DFT results

NaAc2RuSe6 in Fm-3m, cubic | PET-OMat-S (machine-learned potential) (remark: not the ground state) | volume: 26.0 Å³/atom
WHfS2Te2 in P-3m1, -1.5% biaxial strain in the (0001) plane, other dimensions held | rev-vdW-DF2 | D(E) averaged from about 0.4 eV below to about 0.4 eV above EF: 0.410 states/eV per atom | average of the two in-plane principal stresses (tension taken as positive): -2.388 GPa
SrC2 in P-1, started as P-1 (form 2) | AM05 (remark: doubtful: it includes the strain energy of another functional's geometry) | E_f: 0.11 eV per atom; vs measured: SrC2 (I4/mmm): formation enthalpy = -18 kcal/mol (298 K)
Mn2Rh3As in P-3m1, trigonal | PBEsol+SOC | net magnetization: 1.58 μB/atom
PtCu5Co4 in P3m1, trigonal | MACE-MPA-0 (machine-learned potential) | E_f: 0.06 eV per atom
Ga3Al2As5 in I-4m2, tetragonal, -1.5% uniaxial deformation along [100] | PET-MAD-S 1.6 (machine-learned potential) | volume: 22.7 Å³/atom
GeSi5 in P2/c, monoclinic, (001) plane strained biaxially by +2% | r2SCAN meta-GGA | volume: 21.1 Å³/atom
C5FeS5 in C2/c, monoclinic, external pressure of 6 GPa | DFT-LDA | conduction-band effective mass: 4.42 m_0
Sb2TeO6 in Cmce | DFT-LDA (remark: doubtful: it includes the strain energy of another functional's geometry) | E_f: -1.45 eV per atom
BiAsSe3 in P21/m | PET-MAD-S 1.6 (machine-learned potential) | minimum optical phonon frequency ω_min at the Γ point (imaginary modes negative): -28.02 cm-1
ScPd2Ga4 in R-3m, rhombohedral | AM05 | D(E) averaged from about 0.2 eV below to about 0.2 eV above EF: 0.350 states/eV per atom
Mg6Pt8ZnCd in Cmmm, orthorhombic | DFT (PBEsol) | volume: 15.3 Å³/atom
FeNi3S4 in P-43m, cubic | HSEsol (remark: doubtful) | calculated band gap Eg: 0.00 eV
CoNiAl in I4mm, tetragonal | MACE-MPA-0 (machine-learned potential) | compression modulus: 160 GPa
3R-CaGe2 | DFT-LDA | elastic stiffness constant C13: 28.90 GPa | elastic stiffness constant C33: 126.5 GPa | elastic stiffness constant C44: 45.15 GPa | Poisson's ratio (Hill): 0.204 | longitudinal sound velocity vl (polycrystalline): 5.100 km s⁻¹ | isotropic aggregate VS: 3.110 km s⁻¹
Li3NbO4 in I4/mmm, tetragonal | evGW@r2SCAN | calculated band gap Eg: 3.45 eV
Cu2CdSnTe4 in I-42m, tetragonal | revPBE0 | calculated band gap Eg: 1.33 eV
Ti5Pt3Ni2Ge5 in C2 | SOGGA | calculated Eg (direct): 0.857 eV
Cs4F3Br in Pmmm | SOGGA11 | E_f: -2.22 eV per atom
In4SiO8 in C2/m, monoclinic | r2SCAN meta-GGA (remark: doubtful) | directionally averaged hole effective mass (harmonic mean): 6.913 m_0
Ba2SbSiAs in P21/m | HSE06 hybrid DFT (remark: doubtful: it includes the strain energy of another functional's geometry) | E_f: -0.86 eV per atom
monoclinic Cu2SiS3, external pressure of 2.5 GPa | HSE06 hybrid DFT | calculated Eg (direct): 2.661 eV | directionally averaged hole effective mass (harmonic mean): 0.735 m_0; vs measured: Cu2SiS3 (Cc) at ambient pressure: band gap = 2.56 eV (powder)
Pd3Te8 in R-3 | MACE-MPA-0 (machine-learned potential) | compression modulus: 31 GPa
PbMoO4 in I4_1/amd, tetragonal | HSE06 hybrid DFT | volume: 17.3 Å³/atom; vs measured: PbMoO4 (I41/a): volume = 14.90 Å³/atom (diffraction)
La2YBiTe2 in Imm2, orthorhombic, +1.2% uniaxial deformation along [001] | HSE12 | D(E) averaged from about 0.2 eV below to about 0.2 eV above EF: 0.408 states/eV per atom | energy difference ΔE with respect to the unstrained lattice: 0.809 meV/atom | axial stress under uniaxial loading (tensile positive): 0.655 GPa
Cu2AgInTiSe4 in P-42m, tetragonal | DSH | calculated band gap Eg: 2.28 eV
NbSn2S5Se in P3m1, trigonal | r2SCAN+rVV10 | D(E) averaged from about 0.2 eV below to about 0.2 eV above EF: 0.262 states/eV per atom
Nb2WVS8 in Cmmm, orthorhombic | r2SCAN meta-GGA | D(E) averaged from about 0.4 eV below to about 0.4 eV above EF: 0.552 states/eV per atom | electron spin polarization in an energy window around EF: 6.53 % | largest local spin magnetic moment μ_spin: 1.738 μB
C10H10Cl4N2Pt in C2/m, monoclinic, external pressure of 1.5 GPa | HSE06+D3(BJ) | calculated Eg (direct): 2.120 eV
Ni2SSe in I-4m2, tetragonal | rMGGAC (remark: doubtful: the run may have ended in a false, metastable or unconverged electronic or spin state) | D(E) averaged from about 0.4 eV below to about 0.4 eV above EF: 0.569 states/eV per atom
AgAuSnO2 in C2/c | r2SCAN meta-GGA | avg. NN distance at the Sn site (4 neighbors): 2.231 angstrom
Fe in Fm-3m, cubic | r2SCAN meta-GGA (remark: doubtful) | net magnetization: 2.83 μB/atom; vs measured: Fe (bcc, Im-3m): saturation moment per atom = 2.2 μB